First-principles data

At the GW (G₀W₀@PBEsol) level, ordered Cd0.5Zn0.5S (Pmc21, no. 26) shows a calculated band-gap energy of 2.4 eV.
At the r²SCAN level, a (11-20)-oriented slab of Ag3Al intermetallic (~9 Å thick, outermost Ag replaced by Au) shows a work function Φ of 4.8 eV.
According to r2SCAN+SOC, a neutral vanadium antisite on the Mo site (site 2 of 3) in TaVMo6 intermetallic (P4/mmm, no. 123) (vs. pure elements, 32 atoms/cell) has a ΔEf of -0.1 eV.
According to r²SCAN, a (100)-oriented surface of Ti2C (dititanium carbide) (Pnma, no. 62) (film thickness 19.8 Å) has a density of states N(E) averaged over approximately EF ± 0.2 eV of 0.715 states/eV per atom.
According to RS-DDH, Mo substituting for La in fergusonite LaNbO4 (C2/c) (1 in 4) (remark: doubtful) has a calculated widest DOS gap near the Fermi level EF of 3.212 eV. Experimentally, LaNbO4 (C2/c) has an optical gap of 4.35 eV (from a fit that allows for excitons, at an unstated temperature, by diffuse reflectance, on a powder).
According to r²SCAN, Na at the Sr position in cubic double perovskite strontium aluminum niobate (dopant: Na, 7.14%) has an a of 7.781 Å, a mean distance between the dopant and its 12 nearest neighbours of 2.781 Å and a ΔV_atom/V_atom of -0.249 %.
At the HSE level, a neutral Ge monovacancy in Zr3GeN2 (P63/mmc, no. 194) (supercell size: 36 atoms) shows a density of states N(E) averaged over approximately EF ± 0.4 eV of 0.306 states/eV per atom.
According to PET-OMat-S (machine-learned potential), MoWPd2Pt2 intermetallic (Pmm2, no. 25) has an aggregate shear-wave velocity VS of 2.590 km/s and a θD^el of 347.5 K.